First-principles data

Experimentally, V2O5 (Pmmn) has a smallest direct gap of 2.3 eV (powder, diffuse reflectance). At the PBEsol level, α-V2O5 shows a calculated E_g (direct) of 1.954 eV. At the HSEsol+SOC level, rock-salt CsF (Fm-3m) shows a calculated E_g (direct) of 7.367 eV. At the mBJ level, ZnCd2Te3 (Cm) (uniaxial strain ∥ [001]: +1%, transverse dimensions constant) shows a calculated E_g (direct) of 1.675 eV. According to HSE06@PBE, an atomically thin sheet of Na2H6SnS6 has a calculated E_g (direct) of 3.838 eV.